Computed values

At the RS-DDH level, Cs2F6Pb (No. 225) shows a theoretical smallest direct gap of 8.466 eV.
According to LDA+U, UO3 (P212121) has a theoretical smallest direct gap of 2.926 eV. Experimentally, UO3 (P21) has a band gap of 2.17 eV (experimental value quoted from Idriss).
According to HSE06 hybrid DFT, ordered Cd0.8Hg0.2S0.8Te0.2 (No. 8) ((001) in-plane biaxial strain of +1.6%) has a theoretical smallest direct gap of 1.069 eV, an energy relative to the unstrained cell of 2.499 meV/atom and a mean in-plane stress, positive in tension of 0.991 GPa.
According to HSE06@PBE, ITe (No. 2) has a theoretical smallest direct gap of 1.600 eV. When ITe (α, P-1) is measured, the optical gap is 1.32 eV (optical).
According to HSE06 hybrid DFT, TiSiC2 (P63mc) (+3.6% shear strain between [0001] and [11-20]) has a theoretical smallest direct gap of 1.884 eV.
According to DD-RSH-CAM, C4H10N2O4 (No. 19) (under biaxial strain of -1.5% in the (001) plane, other dimensions fixed) has a theoretical smallest direct gap of 9.719 eV. When unstrained C4H10N2O4 (P212121) is measured, the optical gap is 5.1 eV (single crystal, UV-vis absorbance and diffuse reflectance edge).
At the B3LYP level, Ag2Cr2O7 (C2/m) shows a theoretical smallest direct gap of 2.271 eV.
At the HSE06 hybrid DFT level, AgF6Na2Tl (No. 146) ((11-20) in-plane biaxial strain of -1%) shows a theoretical smallest direct gap of 2.941 eV, an energy relative to the unstrained cell of 0.713 meV/atom and a mean in-plane stress, positive in tension of -0.525 GPa.
According to DFT-LDA, O14Sc3Ta2Y3 (No. 5) (keeping the Y3Lu3Ta2O14 lattice) has a theoretical smallest direct gap of 3.553 eV.
According to HISS, O2TeY2 (No. 139) has a theoretical smallest direct gap of 3.452 eV.
At the HSE06 hybrid DFT level, AlAsIn2P2 (No. 156) ((0001) in-plane biaxial strain of +1.6%) shows a theoretical smallest direct gap of 1.343 eV, a hole mass (harmonic mean over directions) of 0.219 m_e, an energy relative to the unstrained cell of 5.652 meV/atom and a mean in-plane stress, positive in tension of 2.276 GPa.
According to B3PW91, Pb3Se4 (Pbam) has a theoretical smallest direct gap of 0.489 eV.